| formula | symmetry | system | experimental value | method | remark | result |
|---|---|---|---|---|---|---|
| indium(II) sulfide | Pnnm, orthorhombic | - | smallest direct gap = 2.58 eV (orthorhombic, single crystal, 10 K, optical absorption) | TASK | doubtful: the result may owe much to the strain of another method's geometry | theoretical smallest direct gap 2.664 eV |
| h-BN | P63/mmc | +1.5% uniaxial strain along [1-100], other dimensions held | BN (hexagonal (layered), P63/mmc): smallest direct gap = 6.42 eV (film, 300 K, photocurrent excitation spectroscopy) | QSGW | - | theoretical smallest direct gap 7.333 eV |
| Zn3Cd2Te5 | I-4m2, tetragonal | under +3.6% shear between [100] and [001] | Cd0.4Zn0.6Te (alloy, zinc blende, F-43m): optical gap = 1.7 eV (film, direct; thermally evaporated, annealed at 400 C in Ar, UV-VIS-NIR spectroscopy) | r²SCAN+SOC | - | theoretical smallest direct gap 1.108 eV |
| α-plumbous oxide | P4/nmm, tetragonal | -3% uniaxial deformation along [001] | unstrained PbO (P4/nmm): smallest direct gap = 2.84 eV (300 K, optical absorption) | DFT-LDA | - | theoretical smallest direct gap 2.118 eV |
| Al2GeSe | I-42d | +2% biaxial strain in the (001) plane | - | hybrid DFT (HSE06) | - | theoretical smallest direct gap 1.879 eV |
| InZn2AgO4 | I-42m, tetragonal | -3% uniaxial deformation along [110], cell otherwise fixed | - | hybrid DFT (HSE06) | - | theoretical smallest direct gap 1.187 eV; energy relative to the unstrained cell 6.684 meV/atom; uniaxial stress, positive in tension -5.195 GPa |
| In2Si4O11 | P-1 | - | - | HSE06+D3(BJ) | - | theoretical smallest direct gap 4.209 eV; shear modulus (Hill average) 28.19 GPa; Young's modulus (Hill average) 74.41 GPa; Poisson's ratio (Hill average) 0.320 |
| SnPb2STeSe | Imm2, orthorhombic | - | - | HLE17 | - | theoretical smallest direct gap 0.918 eV |
| HgCaO2 | P63/mmc, hexagonal | - | - | DFT (PBEsol) | - | theoretical smallest direct gap 2.399 eV |
| AlIn5As6 | P-4m2, tetragonal | - | - | TPSSh | - | theoretical smallest direct gap 0.621 eV |
| Li3BrICl | Cc, monoclinic | +1.5% biaxial strain in (100), no Poisson relaxation | - | GLLB-SC | - | theoretical smallest direct gap 7.611 eV |
| AlInN2 | P-4m2 | - | Al0.5In0.5N (alloy, wurtzite, P63mc): optical gap = 2.56 eV (film, sputtered on sapphire, degenerate n-type 10^20-10^21 cm-3, Burstein-Moss shifted) | WC | - | theoretical smallest direct gap 1.088 eV |